optB88-vdW predicts that Rh5Sc4Zr (P4/mmm) (remark: doubtful) has a density of states N(E) averaged over approximately EF ± 0.2 eV of 0.501 states/eV per atom.
r²SCAN predicts that Nb8Rh (I4/mmm) has a unit cell dimension a of 9.753 Å and a lattice parameter c of 3.304 Å.
MACE-MPA-0 (machine-learned potential) predicts that MgScPd5Pt (I212121) has a formation energy from the elements of -0.7 eV atom⁻¹.
optB88-vdW predicts that a Ga dopant on an In site in InPd2Sb (P-6m2) (1 in 8) (remark: doubtful: it includes the strain energy of another functional's geometry) has a ΔE_sub of 0.0 eV.
r2SCAN+D3(BJ)-ATM predicts that the (100) surface of Sc5SiTe4 (I4/m) (9.1 Å film) has a density of states N(E) averaged over approximately EF ± 0.2 eV of 0.594 states/eV per atom.
SevenNet-0 (machine-learned potential) predicts that the (010) surface of Se6SnSr5 (C2/m) (6.5 Å film) has a specific surface energy of 0.6 J m⁻².
HSE06 predicts that the (100) surface of AgAlHg2Se4 (I-42m) (15.0 Å film) has a conduction band minimum below the vacuum level of 5.0 eV.
HSE06 gives the (110) surface of MnRh2Zr (Fm-3m) (6.6 Å film) a work function φ of 4.3 eV.
PET-OMAD-S (machine-learned potential) gives HfRu2Si2 (I4/mmm) a Hill shear modulus of 72.85 GPa, an aggregate Young's modulus Y (VRH) of 194.3 GPa, an elastic constant C11 of 289.3 GPa, an elastic constant C12 of 133.0 GPa, an elastic constant C13 of 151.9 GPa and an elastic constant C33 of 299.5 GPa.
WC gives ordered Mo0.5W0.5Pt (C2/m) a density of states N(E) averaged over approximately EF ± 0.4 eV of 0.658 states/eV per atom.
r²SCAN predicts that a Bi dopant on a Nb site in Cr2N6NbTi3 (P3m1) (1 in 4) has a unit cell dimension a of 3.015 Å, a lattice parameter c of 14.85 Å, a ⟨d⟩ from the doped site to its 6 NNs of 2.373 Å and a relative change in volume per atom of 2.350 %.
HSEsol gives GeMo3Nb3Sn (R3) a density of states N(E) averaged over approximately EF ± 0.4 eV of 0.330 states/eV per atom.
r²SCAN predicts that a Ta dopant on a Ti site (14-fold site) in TiW (I4/mmm) (1 in 16) has a unit cell dimension a of 4.504 Å, a lattice parameter c of 12.81 Å, a ⟨d⟩ from the doped site to its 14 NNs of 2.950 Å and a relative change in volume per atom of 0.301 %.
GAM gives a Zr dopant on a La site in La2Mg6Si3 (P31m) (1 in 12) a density of states N(E) averaged over approximately EF ± 0.4 eV of 0.321 states/eV per atom.
GGA-PBEsol predicts that CoCuF8FeSr (Cmm2) has a magnetization M of 0.7 μB/atom.
r2SCAN+rVV10 gives a two-dimensional crystal of F2MnS6 (C2/m) (1 layer) (remark: not the ground state) a magnetization M of 0.6 μB/atom.
r2SCAN+D3(BJ)-ATM gives the (100) surface of ordered Mg0.4Zn0.6Se (I-4m2) (8.1 Å film) a conduction band minimum below the vacuum level of 3.5 eV.
BEEF-vdW gives CoInNiZr (F-43m) a calculated band gap of 0.0 eV.
PET-OMat-S (machine-learned potential) gives BaGa2IrPt (P4/nmm) a Hill shear modulus of 31.64 GPa, an aggregate Young's modulus Y (VRH) of 83.63 GPa, an elastic constant C11 of 130.9 GPa, an elastic constant C12 of 59.36 GPa, an elastic constant C13 of 57.96 GPa and an elastic constant C33 of 98.27 GPa.
r2SCAN+D3(BJ) gives a two-dimensional crystal of Bi5S3SbTe6 (Cm) (1 layer) a formation energy from the elements of -0.2 eV atom⁻¹.
In the lab, undoped S2Sn (2H polytype, hexagonal layered, P-3m1) shows a band gap of 2.48 eV (single crystal, 0 K, FTIR optical absorption). rVV10 predicts that a Te dopant on a Sn site in 2H-S2Sn (1 in 9) has a calculated largest energy gap near the Fermi level of 0.842 eV and a calculated energy of the lowest unoccupied state relative to the highest occupied state of 0.842 eV.
PET-OMat-S (machine-learned potential) predicts that a neutral Mn-site vacancy (site 2 of 2) in Al4CuMn3 (P4/mmm) (32-atom cell, from the pure elements) has a formation energy E_f of 1.3 eV.
r2SCAN+rVV10 predicts that a Br dopant on a S site (site 3 of 3) in ordered InSbS1.5Te1.5 (R3m) (1 in 12) has a ΔE_sub of 0.0 eV.
GGA-PBEsol predicts that a neutral O interstitial in CaMg14Zr (P4/mmm) (32-atom cell) has a density of states N(E) averaged over approximately EF ± 0.4 eV of 0.559 states/eV per atom.
optB88-vdW gives AsBiKRb5 (P3m1) (remark: doubtful: it includes the strain energy of another functional's geometry) a formation energy from the elements of -0.4 eV atom⁻¹.
GGA-PBEsol predicts that the (001) surface of Cr2Rh5 (C2/c) (10.1 Å film) has a work function φ of 4.6 eV.
WC gives Mn substituting for Zn (site 3 of 4) in CdZnTe2 (P1) (1 in 8) a calculated largest energy gap near the Fermi level of 0.704 eV and a calculated energy of the lowest unoccupied state relative to the highest occupied state of 0.704 eV.
HSE03 gives Ca2Ni12P7 (P-6) a density of states N(E) averaged over approximately EF ± 0.4 eV of 0.419 states/eV per atom.
HSE06 gives the (010) surface of MgNi5 (Cmmm) (10.7 Å film) a calculated band gap of 0.0 eV.
vdW-DF-C09 predicts that a (10-10) film of Sc3RuPt2 (about 12 Å thick ({211} on the underlying cubic axes)) has a work function φ of 3.3 eV.
HSE06 predicts that the (110) surface of chalcopyrite Sb2SiZn (6.4 Å film) (remark: doubtful: it includes the strain energy of another functional's geometry) has a specific surface energy of 0.6 J m⁻².
PBEsol+D3(BJ) gives an In dopant on a Bi site (next to 2 S and 4 Te) in Bi2SSb4Te8 (P1) (1 in 4) (remark: doubtful: it includes the strain energy of another functional's geometry) a ΔE_sub of 0.1 eV.